DFT results

When TaPt2Se5Te (space group Cm) is calculated with r2SCAN+D3(BJ), the electronic DOS in a window of about ±0.4 eV centered on the Fermi energy is 0.272 states/eV per atom.
When TiCr5Se6 (space group P-31m) is calculated with PBEsol+SOC (remark: doubtful), the electronic DOS in a window of about ±0.4 eV centered on the Fermi energy is 0.705 states/eV per atom, the largest atomic spin magnetic moment is 3.240 Bohr magnetons and the largest magnitude of the atomic orbital moment μ_L is 0.017 Bohr magnetons.
When MnFeB2 (space group Amm2) (+4.5% biaxial strain in the (001) plane) is calculated with r²SCAN, the longest Fe–X distance (X = first-shell neighbor) is 2.259 angstrom and the (001) out-of-plane strain is -1.792 %.
When MgB2Se2S2 (space group Cm) is calculated with r²SCAN, the average distance from S to its 2 nearest neighbors is 1.930 angstrom and the average distance from Se to its 2 nearest neighbors is 2.072 angstrom.
When In3BSbAs3 (space group Amm2) is calculated with optPBE-vdW, the wavenumber of the lowest-lying optical phonon at the Brillouin zone centre (negative if imaginary) is 36.05 cm⁻¹.
We ran HSE06+D3 on IBrCl2 (space group P-1) (at 2 GPa) and found that its calculated smallest direct gap is 2.500 eV.
When VHf2S3Se3 (space group P3m1) is calculated with optB88-vdW (remark: doubtful: it includes the strain energy of another functional's geometry), the formation energy per atom is -1.34 eV atom⁻¹.
We ran GGA-PBEsol on MoWCo6 (space group Cmmm) and found that its electronic DOS in a window of about ±0.4 eV centered on the Fermi energy is 1.103 states/eV per atom, its degree of spin polarisation around E_F is -16.85 %, its G_Hill is 142.2 GPa, its aggregate Young's modulus Y (VRH) is 365.4 GPa, its Γ-point frequency of the computational cell's topmost phonon branch is 276.6 cm⁻¹ and its largest atomic spin magnetic moment is 0.973 Bohr magnetons.
When Ba2V3O9 (space group P2_1) ((001) plane strained biaxially by +1%, remaining dimensions unchanged) is calculated with r2SCAN+rVV10, the magnetic moment per atom is 0.07 μB per atom.
We ran r²SCAN on ZnPb5Se6 (space group C2/m) (remark: without LO-TO splitting) and found that its highest Γ-point phonon frequency is 160 cm⁻¹.
When CaIrGaAl (space group R3m) is calculated with optB88-vdW, the formation energy per atom is -0.67 eV atom⁻¹.
We ran GGA-PBEsol on RuRh2Pt (space group I4/mmm) (remark: without LO-TO splitting) and found that its highest Γ-point phonon frequency is 217 cm⁻¹.
When Sr2Al3Zn (space group R-3m) is calculated with HSE, the calculated bandgap energy is 0.00 eV.
We ran MS-PBEl on TiAuIn2 (space group P4/mmm) and found that its electronic DOS in a window of about ±0.2 eV centered on the Fermi energy is 0.555 states/eV per atom and its average band velocity magnitude at E_F is 4.496 10⁵ m/s.
When Pt2Mo-type MoNi2 is calculated with DFT-LDA, the calculated bandgap energy is 0.00 eV.
In experiments on La3NbO7 (Cmcm), the volume is 15.01 Å³/atom (diffraction). We ran r2SCAN+D3(BJ)-ATM on La3NbO7 (space group Cmcm) and found that its atomic volume is 14.9 Å³/atom.
We ran HSE on CGe2Si5 (space group I-42m) and found that its formation energy per atom is 0.13 eV atom⁻¹.
When In7Sn2 (space group P-31m) is calculated with r²SCAN, the formation energy per atom is 0.05 eV atom⁻¹.
Experiment gives TiS (R-3m) a volume of 14.86 Å³/atom (diffraction). When titanium monosulfide (space group P-6m2) is calculated with mBEEF, the atomic volume is 14.8 Å³/atom.
When CsFeF6 (space group R-3m) is calculated with GGA-PBEsol (remark: doubtful), the harmonic average of the effective mass of holes over crystal directions is 5.453 m0.
When In3GaAlP5 (space group R3m) is calculated with r²SCAN, the atomic volume is 23.6 Å³/atom.
When Zn3Ge (space group Pm-3m) is calculated with HSE, the formation energy per atom is 0.15 eV atom⁻¹.
When TaPt (space group Pmma) is calculated with r²SCAN (remark: without LO-TO splitting), the highest Γ-point phonon frequency is 176 cm⁻¹.
When ZrRu3C (space group Pm-3m) is calculated with SOGGA, the wavenumber of the lowest-lying optical phonon at the Brillouin zone centre (negative if imaginary) is 168.6 cm⁻¹.